Computed values

compound, symmetry, functional, result, experimental value
cubic IrSn₂, "Fm-3m, No. 225", HSEsol, volume 20.8 Å³ per atom, volume 21.22 Å³/atom (diffraction)
CsCl-type iron monoaluminide, -, PBE+D3, elastic constant C33 277 GPa; elastic constant C44 154 GPa; elastic constant C66 154 GPa, -
monoclinic Sr₂CaWO₆, "P2₁/c, No. 14", GGA-PBEsol, volume 13.7 Å³ per atom, "volume 13.84 Å³/atom (293 K, diffraction)"
zirconium tin carbide MAX phase, "P6₃/mmc, No. 194", GGA-PBEsol, volume 17.6 Å³ per atom, -